Calculated properties

MgPb₂SnTe₄ [P2/m] | r2SCAN | a 7.757 angstrom | cell length b 4.490 angstrom | cell length c 7.816 angstrom | crystallographic density Dx 6.901 g/cc | avg. NN distance rNN 3.116 angstrom | conventional unit cell angle β 109.3 °
CoNi₂Cu₃Al₆ [Pm] | LDA | magnetic moment 0.00 Bohr magnetons per atom
TiTaO4 [P2/c] | r2SCAN | magnetic moment 0.17 Bohr magnetons per atom
Ca₅Bi₂O₂ [P4/mmm], biaxial ε∥ = +1.2%, (001) plane | PBEsol | median photon energy hν for optical transitions 3.465 eV | energy relative to the unstrained structure 2.439 meV per atom | average in-plane stress (σxx + σyy)/2 (tensile > 0) 1.499 GPa
MnCo3 [P4/mmm] | r2SCAN | atomic volume 11.5 A^3/atom
Cu₅Hg₂Al [I4/mmm] | r2SCAN | atomic volume 14.1 A^3/atom
tetragonal CrB [I41/amd], at 10 GPa | WC | density of states N(E) averaged over approximately EF ± 0.2 eV 0.500 states/eV per atom
C₄H₇BrAtNS₂ [Cc] | r2SCAN+SOC | hole conductivity effective mass (directional harmonic mean) 6.811 m_0
OsSb₆O₁₂ [R3̄] | r2SCAN+D3(BJ) (remark: doubtful: two programs disagree under rev-vdW-DF2) | a 10.37 angstrom | cell length c 9.103 angstrom | mean distance between the antimony site and the 7 closest atoms 2.507 angstrom
La₅Si₂O₁₂ [C2/m] | HISS | density of states N(E) averaged over approximately EF ± 0.4 eV 0.302 states/eV per atom
TiIrGe [Pnma] | LDA (VWN) | theoretical bandgap 0.00 eV [experimental value: band gap = 0 eV (a metal, no gap)]
Mn₂Fe₃Ni₂ [I4mm] | PET-OMat-S (machine-learned potential) | atomic volume 11.0 A^3/atom
C14H24Ge2 [C2/m] | rVV10 (remark: doubtful) | hole conductivity effective mass (directional harmonic mean) 2.600 m_0
Ga₂SbP₃ [P3m1], using the Ga₂AlP₃ cell parameters | LDA | density of states N(E) averaged over approximately EF ± 0.4 eV 0.242 states/eV per atom
PbTiO3 [R3m], on the lattice of PbHfO3 | PBEsol | theoretical bandgap 2.65 eV
Zn₅In₂S₈ [I4̄m2], ε = +1.6% along [110], all other strain components zero | PBEsol | hole conductivity effective mass (directional harmonic mean) 0.458 m_0 | energy relative to the unstrained structure 1.129 meV per atom | uniaxial normal stress (compression negative) 1.255 GPa
Ir₂AgCu₄ [R3m] | SevenNet-0 (machine-learned potential) | formation energy per atom 0.14 eV per atom
PbMgLa₂O₅ [Immm] | PBEsol | hole conductivity effective mass (directional harmonic mean) 0.905 m_0
CsRbAg2SSe [Amm2] | HSE06 | formation energy per atom -0.77 eV per atom
C24H15BiF6O8S8 [P-1] | LDA | hole conductivity effective mass (directional harmonic mean) 1.525 m_0
YbPt₅ [Cm], biaxial ε∥ = +1%, (001) plane | HSE06 | density of states N(E) averaged over approximately EF ± 0.2 eV 0.821 states/eV per atom
FeCo₅ [Cmmm] | PET-OMat-S (machine-learned potential) | atomic volume 11.0 A^3/atom
UPd₂Ge₂ [I4/mmm] | PBEsol | density of states N(E) averaged over approximately EF ± 0.4 eV 1.610 states/eV per atom | maximum atom-resolved spin moment 2.104 μB [experimental value: ordered moment = 1.97 μB (powder, for U, 4.2 K, neutron diffraction)]
Ni₅Co₂Sn [I4/mmm], at 2.5 gigapascals | HSE03 | theoretical bandgap 0.00 eV